Within PBEsol, RbO [Immm, orthorhombic] is found to have a calculated energy gap of 1.83 eV. Measurements on GeS (Pnma) find a band gap of 1.6 eV (nanostructure, 60 layers, absorption edge). A nanosheet of α-germanium monosulfide (3 layers) was studied in rev-vdW-DF2, where its calculated energy gap equals 1.36 eV. When bulk TeO2 (P43212) is measured, the band gap is 3.69 eV (powder, 295 K, diffuse reflectance). Within HSE06, the (001) surface plane of TeO2 (tellurium dioxide) [P4_32_12, tetragonal] (7.4 Å film) is found to have a calculated energy gap of 4.63 eV. Within r2SCAN, Sn2Sb2SeTe4 [Cm, monoclinic] is found to have a calculated energy gap of 0.00 eV.